First-principles data

compound; space group; case; method; remark; result; experimental value
Sr2VS4; I4/mmm; -; DFT-HSE06; -; calculated bandgap energy 0.00 eV; -
YGaH4F2; I4/mmm; -; EV93; doubtful; conduction-band effective mass 0.99 m_e; -
ordered NaSi0.75Ge0.25; Pmm2; -; TPSS; -; electronic DOS in a window of about ±0.2 eV centered on the Fermi energy 0.261 states/eV per atom; -
Cr3GaC2; P6_3/mmc; -; DFT-HSE06; doubtful; V/N 11.3 Å³ per atom; -
Ti4GaC2Se; P-6m2; -; DFT-HSE06; -; V/N 13.3 Å³ per atom; -
CuAg5; Cmmm; -; DFT-PBEsol; -; V/N 15.8 Å³ per atom; -
ordered Mg0.5Cd0.5Te; Pmc2_1; -; DFT-PBEsol; -; V/N 33.8 Å³ per atom; -
rubidium lead trichloride; R-3c; -; DFT-PBEsol; -; V/N 33.4 Å³ per atom; -
Sn5S2Se2Te; R3m; +1.6% biaxial strain in the (10-10) plane, other dimensions held; WC; -; calculated bandgap energy 0.27 eV; -
beta-CuCNS; R3m; -2% (10-10) biaxial strain; DFT-PBEsol; -; V/N 16.3 Å³ per atom; unstrained CuCNS (Pbca): volume 16.53 Å³/atom (diffraction)
AuZnI3; C2/m; -; rev-vdW-DF2; doubtful: the cell's symmetry or starting geometry may have kept it from a lower structure; median photon energy of the optical transitions 3.960 eV; -
In3AlN2As2; Pmm2; -; HSEsol; -; calculated bandgap energy 0.00 eV; -
Tl2CuNiCl6; P-3m1; -; HSE12s; -; total magnetic moment per atom 0.30 μB per atom; -
UIrGa5; P4/mmm; -; DFT-r2SCAN; -; frequency of the lowest Γ-point optical mode (negative values denote imaginary frequencies) 100.8 cm^-1; -
Zr3NbMg2C2; P3m1; -; DFT-HSE06; -; calculated bandgap energy 0.00 eV; -
Rb2SnClBr5; I4mm; -; PET-OMAD-S (machine-learned potential); -; V/N 32.7 Å³ per atom; -
Na5CuAs2; R-3m; -; HSE12s; -; calculated direct band gap 1.198 eV; -
Ta3Ni; Pm-3n; -; HSE03; -; V/N 16.2 Å³ per atom; -
Ti6Al2PN; C2/m; -; PET-OMat-S (machine-learned potential); -; ΔH_f -0.80 eV/atom; -
Sr3SiH2; Cmcm; -; DFT-HSE06; -; calculated bandgap energy 0.81 eV; -
Ti3N2; R-3c; on the lattice of Zr3N2; DFT-PBEsol; -; electronic DOS in a window of about ±0.2 eV centered on the Fermi energy 0.610 states/eV per atom; -
K2PdHg2Cl8; C2/m; +1.5% (100) biaxial strain; DFT-PBEsol; -; V/N 26.9 Å³ per atom; -
RuNiGe2Si2; R-3m; -; SevenNet-l3i5 (machine-learned potential); -; V/N 15.2 Å³ per atom; -
Na2SiSe3; Cmc2_1; +0.5% (001) biaxial strain; DFT-HSE06; -; "calculated direct band gap 3.411 eV; harmonic mean of the directional hole effective masses 1.000 m_e; strain-induced change in total energy 0.086 meV/atom; average in-plane stress (tensile positive) 0.272 GPa"; -
AuCuIn2Bi4; P3m1; -; DFT-r2SCAN; -; V/N 27.5 Å³ per atom; -
Co2TaAl; P4/mmm; at the lattice parameters of Ti2TaAl; mBEEF; -; total magnetic moment per atom 0.58 μB per atom; unstrained Co2TaAl (L2_1, Fm-3m): saturation moment per atom 0.375 μB
Nb3V2W3; Immm; -; PET-MAD-S 1.6 (machine-learned potential); -; frequency of the lowest Γ-point optical mode (negative values denote imaginary frequencies) 76.47 cm^-1; -
Al2Ga3N3As2; C2; -3% (001) biaxial strain; DFT-r2SCAN; -; "harmonic mean of the directional hole effective masses 1.266 m_e; strain-induced change in total energy 20.30 meV/atom; average in-plane stress (tensile positive) -7.509 GPa"; -
MnFe4Pt3Pd4; Pmmm; [100]–[010] shear strain: +1.5%; DFT-HSE06; not the ground state; "electronic DOS in a window of about ±0.4 eV centered on the Fermi energy 0.331 states/eV per atom; spin polarization P close to the Fermi level -31.27 %; maximum local spin moment 4.252 μB"; -
CoNiPt2; P-1; -; DFT-PBEsol; -; V/N 12.9 Å³ per atom; -
CaTiPt6; P4/mmm; -; DFT-r2SCAN; -; "unit cell dimension a 3.996 Å; c-axis lattice parameter 7.983 Å; ρ 16.39 g/cm³; nearest-neighbor distance averaged over all atoms 2.757 Å"; -
Cd4Zn4Se7Te; Pmm2; +1.5% shear strain between [001] and [100]; DFT-r2SCAN; -; "harmonic mean of the directional hole effective masses 0.266 m_e; strain-induced change in total energy 0.514 meV/atom; shear stress τ 0.416 GPa"; -